Calculated properties

| Crystal | Space group | System | Functional | Remark | Result | lab value |
|---|---|---|---|---|---|---|
| cubic MoO2 | Fm-3m, No. 225 | lattice parameters set to RhO2 values | GGA-PBEsol | - | mean distance to the closest neighbouring atom 2.098 angstrom; mean distance d_avg of the 8 nearest atoms from the Mo site 2.098 angstrom | - |
| tetragonal TiCo2Al | P4/mmm, No. 123 | -0.8% strain applied along the [001] axis | GGA-PBEsol | - | mean transverse strain ε_trans 0.242 % | - |
| CoCuC2 | Amm2 | - | GGA-PBE | - | mean Fermi velocity ⟨vF⟩ 2.288 10⁵ m/s; spin polarization near the Fermi level -15.84 %; maximum site-projected spin moment 0.873 μB | - |
| trigonal MgZn3O4 | P3m1, No. 156 | +1.5% strain applied along the [0001] axis | rigid-ion Morse (force field) | - | elastic strain energy 0.748 meV/atom; longitudinal stress in uniaxial tension (+) or compression (−) 1.425 GPa | - |
| Ca5CdO6 | Cm | - | GGA-PBE | doubtful: it includes the strain energy of another functional's geometry | enthalpy of formation -2.56 eV per atom | - |
| Si | Pm-3m | started as Pm-3m | rev-vdW-DF2 | - | volume 16.4 A^3/atom | Si (Fd-3m): volume 20.02 Å³/atom (298 K, diffraction) |
| 18R-ZnS | - | R3m (form 1) before relaxation | TPSS | doubtful: it includes the strain energy of another functional's geometry | enthalpy of formation -0.79 eV per atom | ZnS (F-43m): formation enthalpy -206.1 kJ/mol |
| hexagonal Cd4FeGaO7 | P63/mmc, No. 194 | - | PBE+U | - | volume 14.4 A^3/atom | - |
| orthorhombic PbCaH4 | Pmn21, No. 31 | - | GGA-PBE | - | volume 13.2 A^3/atom | - |
| orthorhombic HfZrTi2NbN5 | Imm2, No. 44 | +2% strain applied along the [010] axis | r²SCAN | - | a-axis lattice constant 3.110 angstrom; b lattice parameter 4.510 angstrom; lattice constant c 15.53 angstrom; calculated density 8.054 g/cm³; mean distance to the closest neighbouring atom 2.174 angstrom; d_min(Hf–first shell) 2.167 angstrom | - |
| tetragonal Y2Sc2InN5 | I4mm, No. 107 | +2% biaxial strain parallel to (001) | GGA-PBEsol | - | volume 13.1 A^3/atom | - |
| tetragonal RbCuMnS2 | I-4m2, No. 119 | - | GGA-PBEsol | - | a-axis lattice constant 3.877 angstrom; lattice constant c 13.42 angstrom; calculated density 4.411 g/cm³; mean distance to the closest neighbouring atom 2.565 angstrom; d_min(Cu–first shell) 2.356 angstrom; largest Cu–ligand distance in the first coordination shell 2.356 angstrom | - |
| HfSnS2Se2 | - | 2D sheet | HSE06 | - | calculated band-gap energy 0.20 eV | - |
| NbWS3Te | P3m1 | - | r²SCAN+rVV10 | - | electronic density of states near the Fermi level (within about 0.2 eV) 0.467 states/eV per atom | - |
| trigonal Pd2CuSn | P3m1, No. 156 | - | PET-OMat-S (machine-learned potential) | - | volume 17.0 A^3/atom | - |
| orthorhombic GaB3N3P | Pmm2, No. 25 | - | TPSS | - | calculated band-gap energy 1.46 eV | - |